monoclinic O3 Sn2 [C2/m], two-dimensional (2D) nanosheet, 1 ML; r2SCAN+D3(BJ); hole mass (harmonic mean over directions) 0.952 m_e
triclinic Cd6 S1 Se1 Te8 Zn4 [P1]; r2SCAN meta-GGA; hole mass (harmonic mean over directions) 0.239 m_e
monoclinic S7 Sn8 Te1 [Cm]; rev-vdW-DF2; hole mass (harmonic mean over directions) 1.023 m_e; energy of mixing from SnS and SnTe in the Pnma structure 24.45 meV/atom
orthorhombic Cd1 Hg2 S1 Te3 Zn1 [Amm2]; HSE06 hybrid DFT; hole mass (harmonic mean over directions) 0.148 m_e; energy of mixing from CdHg3STe3 and CdZn3STe3 in the Amm2 structure -0.545 meV/atom
monoclinic Cd3 Hg1 S3 Se1 [Cm]; DFT (PBEsol); hole mass (harmonic mean over directions) 0.162 m_e; shear modulus (Hill average) 16.21 GPa; Young's modulus (Hill average) 44.49 GPa; Poisson's ratio (Hill average) 0.372; longitudinal speed of sound in a polycrystal 3.721 km/s
orthorhombic As1 Bi1 Ni4 Sb2 Zr3 [I222]; GAM; hole mass (harmonic mean over directions) 0.566 m_e; energy of mixing from Zr3Ni4Bi2Sb2 and Zr3Ni4As2Sb2 in the I-42m structure 13.20 meV/atom
monoclinic O3 Pd1 Se1 [C2/m], two-dimensional (2D) nanosheet, 3-layer-thick film; optB88-vdW; hole mass (harmonic mean over directions) 1.938 m_e
YScNb2O8 [P2]; mBJ; hole mass (harmonic mean over directions) 2.232 m_e
Al2B2PSbAs2 [P1]; r2SCAN meta-GGA (remark: doubtful: the gap is so narrow that the bands may be inverted); hole mass (harmonic mean over directions) 0.246 m_e
orthorhombic Ca3 O1 Si1 [Imma]; mTASK; hole mass (harmonic mean over directions) 0.193 m_e
Zr4SO3H4Br4 [R3m]; rev-vdW-DF2; hole mass (harmonic mean over directions) 2.016 m_e; energy of mixing from ZrSHBr and ZrOHBr in the R3m structure 11.84 meV/atom
hexagonal Mo1 Te2 [P-6m2], two-dimensional (2D) nanosheet, 1 ML; LAK; hole mass (harmonic mean over directions) 0.627 m_e
rhombohedral Ac1 Br1 F1 I1 [R3m], two-dimensional (2D) nanosheet, 2-layer-thick film; r2SCAN+D3(BJ); hole mass (harmonic mean over directions) 0.746 m_e
MoW3O8F8 [Imm2]; r2SCAN+rVV10 (remark: doubtful); hole mass (harmonic mean over directions) 1.684 m_e
tetragonal Ag2 K1 O4 V1 [I-42m]; HSE06 hybrid DFT; hole mass (harmonic mean over directions) 1.212 m_e
Bi1 Sb1 Te3, two-dimensional (2D) nanosheet; r2SCAN meta-GGA; hole mass (harmonic mean over directions) 0.408 m_e
monoclinic Ge1 S1 Se1 [Pc]; rev-vdW-DF2; hole mass (harmonic mean over directions) 0.467 m_e
monoclinic Ag4 Ca4 Cl3 I1 Te4 [Cm]; r2SCAN+D3(BJ); hole mass (harmonic mean over directions) 0.566 m_e
orthorhombic P2 Sr2 Zn1 [Ibam]; AM05; hole mass (harmonic mean over directions) 0.412 m_e
KSnFI2 [P21/m]; DFT-LDA; hole mass (harmonic mean over directions) 1.106 m_e
orthorhombic Ca1 S5 Sn2 [Pmmn], two-dimensional (2D) nanosheet, 3-layer-thick film; rVV10; hole mass (harmonic mean over directions) 0.764 m_e
Ge8Sn4SeSTe10 [Cm]; DFT (PBEsol) (remark: doubtful: the cells may differ in a second way, such as a distortion that only some of them made, so their differences needn't come from the stated change); hole mass (harmonic mean over directions) 0.401 m_e
monoclinic As4 S3 Te3 [Cm]; vdW-DF-C09; hole mass (harmonic mean over directions) 0.780 m_e
rhombohedral Cu1 Rb5 Sb2 [R-3m]; AM05; hole mass (harmonic mean over directions) 1.119 m_e
tetragonal Li2 Mg1 Se4 Si1 [I-42m]; DFT-LDA; hole mass (harmonic mean over directions) 1.221 m_e
monoclinic Ge1 Li4 S8 Si1 Zn2 [C2]; DFT (PBEsol) (remark: doubtful); hole mass (harmonic mean over directions) 0.682 m_e
Hg2GeTe4 [Fmm2]; DFT (PBEsol); hole mass (harmonic mean over directions) 0.091 m_e; vs experimental value: Hg2GeTe4 (I-4): hole mass 0.21 m_e (polycrystal, 323 K, density-of-states mass from Seebeck and Hall data)
β-CuI [P-3m1], two-dimensional (2D) nanosheet, 3-layer-thick film; r2SCAN+D3(BJ); hole mass (harmonic mean over directions) 0.580 m_e
monoclinic Cd2 S1 Te3 Zn2 [Cm]; PBEsol+D3(BJ); hole mass (harmonic mean over directions) 0.235 m_e
orthorhombic As1 Ca2 Mg1 Sb1 [Cmc2_1]; r2SCAN+D3(BJ); hole mass (harmonic mean over directions) 0.830 m_e
rhombohedral Fr1 I2 K1 [R-3m]; DFT (PBEsol); hole mass (harmonic mean over directions) 1.040 m_e; shear modulus (Hill average) 4.96 GPa; Young's modulus (Hill average) 12.91 GPa; elastic constant C11 16.52 GPa; elastic constant C12 6.02 GPa
Cs2CaCl2I2 [I4/mmm]; GAM; hole mass (harmonic mean over directions) 1.270 m_e